Calculated properties

[r2SCAN] TiSi2-type RuAl₂, +1.5% uniaxial strain along [010]: strain energy per atom = 2.941 meV atom⁻¹, longitudinal stress in uniaxial tension (+) or compression (−) = 4.484 GPa
[MACE-MPA-0 (machine-learned potential)] hcp Zn (P63/mmc), started as Cmcm: V/N = 15 A^3/atom [measured: volume = 15.21 Å³/atom (diffraction)]
[r2SCAN] rhombohedral CoNi₃Te₈ (R-3, No. 148): V/N = 22 A^3/atom
[PET-OMAD-S (machine-learned potential)] monoclinic Ba₂N₂Cl (C2/c, No. 15): compression modulus = 39 GPa
[r2SCAN] tetragonal PtAg₂ (I4/mmm, No. 139): V/N = 16 A^3/atom
[r2SCAN+rVV10] CdNbNi2 (P4/mmm): density of states within about 0.2 eV of the Fermi energy = 0.679 states/eV per atom
[HISS] tetragonal SnSi₅ (I-4m2, No. 119), on the lattice of GeSi5: computed direct band gap = 0.923 eV
[rev-vdW-DF2] W3Ta8Mo (Immm) (remark: doubtful: it includes the strain energy of another functional's geometry): heat of formation = -0.1 eV/atom
[HSE03] monoclinic MgRuPb₂O₆ (C2/m, No. 12): computed bandgap = 0.0 eV
[LDA] tetragonal NiGe (nickel monogermanide) (P4/nmm, No. 129): heat of formation = -0.3 eV/atom
[BLYP] rhombohedral Sn₅S₂Se₂Te (R3m, No. 160), -1.2% biaxial strain in the (10-10) plane (remark: doubtful: the cell's symmetry or starting geometry may have kept it from a lower structure): computed bandgap = 0.0 eV
[PBEsol] K2H2S (I4/mmm): single-crystal elastic constant C13 = 10.50 GPa, single-crystal elastic constant C33 = 36.58 GPa, single-crystal elastic constant C44 = 4.88 GPa, Poisson's ratio (Hill) = 0.310, polycrystalline longitudinal sound velocity = 4.206 km/s, transverse acoustic velocity v_T in polycrystalline form = 2.207 km/s
[HSE06] tetragonal Cs₂TlVSe₄ (I-42m, No. 121), -2.25% uniaxial strain along [110], other dimensions held: mean nearest-neighbour distance = 2.693 Å, d_min(Se–first shell) = 2.269 Å, longest Se–X distance (X = first-shell neighbor) = 2.273 Å
[r2SCAN] hexagonal PtAl₆Ge₂ (P-62m, No. 189): density of states within about 0.2 eV of the Fermi energy = 0.261 states/eV per atom
[r2SCAN] ScRhPt2 (P4/mmm), on the lattice of ScRhAu2: phonon resistivity ρ_ph perpendicular to c at room temperature = 17.32 μΩ cm, phonon-limited resistivity along the c axis at room temperature = 19.38 μΩ cm, electron-phonon coupling parameter = 0.464, electron mean free path λ (300 K) = 5.297 nm
[PBEsol] monoclinic MgZnPoTe (Cc, No. 9): V/N = 32 A^3/atom
[r2SCAN+rVV10] monoclinic Cu₂NiSiSe₂Te₂ (C2, No. 5): density of states within about 0.2 eV of the Fermi energy = 0.704 states/eV per atom
[r2SCAN] cubic TaNb₂ (Fd-3m, No. 227): heat of formation = 0.1 eV/atom
[r2SCAN] Au2ZrP2 (P-3m1): density of states within about 0.2 eV of the Fermi energy = 0.121 states/eV per atom
[optPBE-vdW] triclinic PbHfSe₃ (P-1, No. 2): V/N = 29 A^3/atom
[rVV10] triclinic SbP₃O₄F₄ (P1, No. 1), on the lattice of SbAs3O4F4: computed direct band gap = 3.235 eV
[CAM-B3LYP] Al3InS6 (Cm): computed direct band gap = 6.212 eV
[r2SCAN+D3(BJ)] trigonal TaWMo₂S₈ (P3m1, No. 156), +1.5% biaxial strain in the (0001) plane (remark: without LO-TO splitting): highest-frequency Γ mode without LO–TO splitting = 456 cm^-1
[r2SCAN] tetragonal CaMgF₄ (I4₁/a, No. 88): static dielectric constant κ = 18